Calculated properties

Within MACE-MPA-0+D3(BJ) (machine-learned potential), ilmenite-type MgGeO₃ is found to have a volume of 10 Å³ per atom. When it is measured, the volume is 9.67 Å³/atom (diffraction).
Ta₃W₂Cu (space group P4/mmm) was studied in SOGGA, where its volume equals 16 Å³ per atom.